{"compound": "gamma-Si3N4", "system": "+3.6% shear strain between [001] and [110]", "measured": "unstrained Si3N4 (c (cubic), Fd-3m): band gap 4.8 eV", "method": "HSE06@PBE", "calculated smallest direct gap [eV]": 4.223}
{"compound": "Cd1 Pb3 S4", "space_group": "R-3m, no. 166", "method": "WC", "calculated smallest direct gap [eV]": 0.501}
{"compound": "Br3 Cs2 I3 Sn2", "space_group": "Pmmm, no. 47", "system": "-0.75% biaxial strain in the (001) plane", "measured": "unstrained Br3 Cs2 I3 Sn2 (alloy, Pm-3m): band gap 1.56 eV (diffuse reflectance)", "method": "HSE06@PBE", "calculated smallest direct gap [eV]": 0.814}
{"compound": "AlAsO4", "space_group": "I-4", "method": "PBE+D3", "calculated smallest direct gap [eV]": 4.567}
{"compound": "Pb2TiZrO6", "space_group": "P4/mcc", "method": "PBE0", "calculated smallest direct gap [eV]": 3.911}
{"compound": "HGaO2", "space_group": "Pnnm", "measured": "HGaO2 (Pnma): band gap 4.9 eV (nanostructure, UV-vis absorption)", "method": "HSE06@PBE", "calculated smallest direct gap [eV]": 4.645}
{"compound": "Al1 As1 Ga1 Sb1", "space_group": "P3m1, no. 156", "system": "at 0.5 GPa", "method": "rSCAN", "calculated smallest direct gap [eV]": 0.681}
{"compound": "H6 Na3 Nb1 O7", "space_group": "R3, no. 146", "method": "PBE0", "calculated smallest direct gap [eV]": 7.143}
{"compound": "Mg1 O2 Zn1", "space_group": "Pmmn, no. 59", "system": "-2% biaxial strain in the (010) plane", "measured": "Mg1 O2 Zn1 (alloy, P63mc): band gap 4.5 eV (film)", "method": "PBE+D3(BJ)", "calculated smallest direct gap [eV]": 3.043}
{"compound": "Ge1 O4 Si1", "space_group": "Cmmm, no. 65", "system": "+2.25% shear strain between [001] and [100]", "method": "GW (G0W0@PBE)", "calculated smallest direct gap [eV]": 5.561}
{"compound": "Br2 H1 Na1 Zn1", "space_group": "Pmmm, no. 47", "system": "at 5 GPa", "method": "DFT-PBEsol", "calculated smallest direct gap [eV]": 2.301}
{"compound": "AlCl3", "space_group": "C2/m", "method": "DFT-HSE06", "calculated smallest direct gap [eV]": 6.662}